HSE12s run on Co3 Mn4 Ni1 in #139 finished: density of states N(E) averaged over approximately E_F ± 0.2 eV = 0.626 states/eV per atom, electron spin polarization in an energy window around E_F = -76.57 %, largest single-site spin moment (m_max) = 3.783 μB
optB88-vdW run on Al2 Co3 Ni1 in #8 finished: density of states N(E) averaged over approximately E_F ± 0.2 eV = 1.131 states/eV per atom, electron spin polarization in an energy window around E_F = -25.53 %, largest single-site spin moment (m_max) = 0.832 μB
HSE06 hybrid DFT run on MnS2 in P-3m1, +1.2% biaxial strain in the (0001) plane finished: density of states N(E) averaged over approximately E_F ± 0.2 eV = 0.103 states/eV per atom, electron spin polarization in an energy window around E_F = 99.60 %, largest single-site spin moment (m_max) = 3.458 μB [expt.: unstrained MnS2 (pyrite, Pa-3): ordered moment = 5 μB (for Mn)]
optB88-vdW run on S6 Sn1 Ta1 Ti1 in #156, +1% uniaxial strain along [11-20] finished: density of states N(E) averaged over approximately E_F ± 0.2 eV = 0.332 states/eV per atom, strain energy = 0.918 meV atom⁻¹, tension-positive uniaxial stress = 1.294 GPa
r²SCAN+rVV10 run on TiB in Pnma, +4.5% uniaxial strain along [100] finished: density of states N(E) averaged over approximately E_F ± 0.2 eV = 0.461 states/eV per atom, strain energy = 25.45 meV atom⁻¹, tension-positive uniaxial stress = 16.88 GPa
TPSS run on Pd3 Pt3 Y2 in #47, +3% biaxial strain in the (001) plane finished: density of states N(E) averaged over approximately E_F ± 0.2 eV = 0.698 states/eV per atom
r2SCAN meta-GGA run on Cu3AsSSe3 in Cm finished: density of states N(E) averaged over approximately E_F ± 0.2 eV = 0.259 states/eV per atom
BEEF-vdW run on Cu5 Ir1 in #123 finished: density of states N(E) averaged over approximately E_F ± 0.2 eV = 0.665 states/eV per atom
HISS run on Ag1 In4 Pt2 in #166, on the lattice of Ni2AgIn4 finished: density of states N(E) averaged over approximately E_F ± 0.2 eV = 0.320 states/eV per atom
r2SCAN meta-GGA run on Ti₅Al₂C₃ MAX phase, +1% biaxial strain in the (11-20) plane finished: density of states N(E) averaged over approximately E_F ± 0.2 eV = 0.320 states/eV per atom, strain energy = 2.954 meV atom⁻¹, mean in-plane stress σ_∥ (positive = tensile) = 3.530 GPa
BEEF-vdW run on hcp Y in P63/mmc finished: density of states N(E) averaged over approximately E_F ± 0.2 eV = 1.997 states/eV per atom, mean carrier speed at the Fermi energy = 2.702 10⁵ m/s, G_VRH = 26.55 GPa, Young's modulus (Voigt–Reuss–Hill average) = 65.99 GPa, Poisson's ratio (Hill) = 0.243, longitudinal sound velocity v_l (polycrystalline) = 4.152 km/s [expt.: shear modulus = 25.5 GPa (α), Young's modulus = 66.3 GPa (α), Poisson's ratio = 0.243 (polycrystal, 295 K), longitudinal speed of sound = 4280 m/s (α)]
DFT (PBEsol) run on Au1 Sb1 Zn1 in #186, +1.5% biaxial strain in the (0001) plane finished: density of states N(E) averaged over approximately E_F ± 0.2 eV = 0.353 states/eV per atom, mean in-plane stress σ_∥ (positive = tensile) = 0.723 GPa